Calculated properties

ordered In$_{0.4}$Ga$_{0.6}$N (C2, no. 5) / SevenNet-l3i5 (machine-learned potential) (remark: without LO-TO splitting) / highest Γ-point phonon frequency: 604 1/cm
ordered AlTe0.25Se0.25S0.5 (P3m1), external pressure of 3 GPa / PET-OMAD-S+D3(BJ) (machine-learned potential) (remark: without LO-TO splitting) / highest Γ-point phonon frequency: 491 1/cm
RbAlO$_2$ (Fd$\bar{3}$m, no. 227), on the lattice of CsAlO2 / PBEsol (remark: without LO-TO splitting) / highest Γ-point phonon frequency: 904 1/cm
TiSnSe$_4$ (P3m1, no. 156), +1.5% uniaxial strain along [0001] / PET-MAD-S 1.6+D3(BJ) (machine-learned potential) (remark: without LO-TO splitting) / highest Γ-point phonon frequency: 298 1/cm
Al2TeSe (R3m) / optB86b-vdW (remark: without LO-TO splitting) / highest Γ-point phonon frequency: 437 1/cm
ordered Si$_{0.5}$Ge$_{0.5}$ (Cm, no. 8), -0.8% biaxial strain in the (010) plane / PBE (remark: without LO-TO splitting) / highest Γ-point phonon frequency: 474 1/cm [expt.: Si0.5Ge0.5 (diamond-type random alloy, Fd-3m): highest zone-centre phonon = 490 cm⁻¹ (film, 300 K, Raman scattering)]
CuAu-type In$_{0.5}$Ga$_{0.5}$P / PBEsol (remark: without LO-TO splitting) / highest Γ-point phonon frequency: 337 1/cm [expt.: In0.5Ga0.5P (alloy, F-43m): highest zone-centre phonon = 372 cm⁻¹ (infrared transmission)]
Rh$_3$Cu (Pmmm, no. 47) / PBEsol (remark: without LO-TO splitting) / highest Γ-point phonon frequency: 253 1/cm
anatase (TiO$_2$), +1.5% shear strain between [100] and [001] / GFN1-xTB (tight binding) (remark: without LO-TO splitting) / highest Γ-point phonon frequency: 540 1/cm [expt.: unstrained TiO2 (anatase, I41/amd): highest zone-centre phonon = 639 cm⁻¹ (powder, Raman)]
CsKMnF$_4$ (I4mm, no. 107) / CHGNet 0.3.0+D3(BJ) (machine-learned potential) (remark: without LO-TO splitting) / highest Γ-point phonon frequency: 342 1/cm
ZrTiGeSi$_3$ (C2, no. 5) / PET-MAD-S 1.6 (machine-learned potential) (remark: without LO-TO splitting) / highest Γ-point phonon frequency: 372 1/cm
lonsdaleite (C) (P6$_3$/mmc, no. 194) / PBEsol (remark: without LO-TO splitting) / highest Γ-point phonon frequency: 1310 1/cm [expt.: C (diamond, Fd-3m): highest zone-centre phonon = 1331 cm⁻¹ (Raman)]
α-LiBi, at 1 GPa / PBEsol (remark: without LO-TO splitting) / highest Γ-point phonon frequency: 283 1/cm
zincite (ZnO), +2.4% uniaxial strain along [0001], other dimensions held / Tersoff (force field) (remark: without LO-TO splitting) / highest Γ-point phonon frequency: 642 1/cm [expt.: unstrained ZnO (P63mc): highest zone-centre phonon = 551.7 cm⁻¹ (single crystal, 10 K, inelastic neutron scattering)]
In$_2$AlP$_2$As (P3m1, no. 156) / PET-MAD-S 1.6 (machine-learned potential) (remark: without LO-TO splitting) / highest Γ-point phonon frequency: 384 1/cm
rutile-type RuO$_2$, +1% uniaxial strain along [001] / PBEsol (remark: without LO-TO splitting) / highest Γ-point phonon frequency: 718 1/cm [expt.: unstrained RuO2 (rutile, P42/mnm): highest zone-centre phonon = 716 cm⁻¹ (single crystal, B2g, highest of Raman-active modes only, Raman scattering)]
ordered Hf$_{0.5}$Zr$_{0.5}$Se$_2$ (I$\bar{4}$m2, no. 119), at 4.5 GPa / MACE-MPA-0 (machine-learned potential) (remark: without LO-TO splitting) / highest Γ-point phonon frequency: 160 1/cm
cubic antiperovskite Ca$_3$NBi / LDA (remark: without LO-TO splitting) / highest Γ-point phonon frequency: 320 1/cm
BaGeMoO$_6$ (P312, no. 149) / PET-MAD-S 1.6 (machine-learned potential) (remark: without LO-TO splitting) / highest Γ-point phonon frequency: 768 1/cm
rock-salt CsI, -1.5% biaxial strain in the (001) plane / PBEsol (remark: without LO-TO splitting) / highest Γ-point phonon frequency: 70 1/cm [expt.: unstrained CsI (Pm-3m): highest zone-centre phonon = 63.71 cm⁻¹ (measured phonon dispersion)]
ordered Rb$_{0.5}$K$_{0.5}$H (P4/mmm, no. 123) / PET-OMAD-S (machine-learned potential) (remark: without LO-TO splitting) / highest Γ-point phonon frequency: 730 1/cm
ordered In$_{0.5}$Ga$_{0.5}$Se (P$\bar{6}$m2, no. 187) / PBE+D3(BJ) (remark: without LO-TO splitting) / highest Γ-point phonon frequency: 289 1/cm
SnSe2, sheet, -1.2% biaxial strain in its plane / SevenNet-l3i5 (machine-learned potential) (remark: without LO-TO splitting) / highest Γ-point phonon frequency: 196 1/cm
zinc-blende HfC (F-43m), -1.2% uniaxial strain along [111] / rev-vdW-DF2 (remark: without LO-TO splitting) / highest Γ-point phonon frequency: 561 1/cm
Cs2Ag2SiGeO6 (C2) / MACE-MPA-0+D3(BJ) (machine-learned potential) (remark: without LO-TO splitting) / highest Γ-point phonon frequency: 958 1/cm
ordered Ga$_{0.75}$Al$_{0.25}$N (P3m1, no. 156), +2% biaxial strain in the (0001) plane / PBEsol (remark: without LO-TO splitting) / highest Γ-point phonon frequency: 740 1/cm
half-Heusler HfNiSn, -3% uniaxial strain along [111] / optB88-vdW (remark: without LO-TO splitting) / highest Γ-point phonon frequency: 219 1/cm
matlockite-type SrFCl, -1.5% uniaxial strain along [100] / PBEsol (remark: without LO-TO splitting) / highest Γ-point phonon frequency: 314 1/cm
BaFe$_2$HfO$_6$ (R3, no. 146) / MACE-MPA-0 (machine-learned potential) (remark: without LO-TO splitting) / highest Γ-point phonon frequency: 632 1/cm
trigonal Te (P3$_1$21, no. 152), -3% biaxial strain in the (0001) plane / PBE+D3(BJ) (remark: without LO-TO splitting) / highest Γ-point phonon frequency: 122 1/cm [expt.: unstrained Te (trigonal, P3121): highest zone-centre phonon = 140 cm⁻¹ (300 K, Raman scattering)]
ordered Ta$_{0.5}$Nb$_{0.5}$C (R$\bar{3}$m, no. 166), +3% biaxial strain in the (0001) plane / PET-MAD-S 1.6 (machine-learned potential) (remark: without LO-TO splitting) / highest Γ-point phonon frequency: 624 1/cm
ZnCl$_2$, 2D form, -2% biaxial strain in its plane / revPBE+D3(BJ) (remark: without LO-TO splitting) / highest Γ-point phonon frequency: 291 1/cm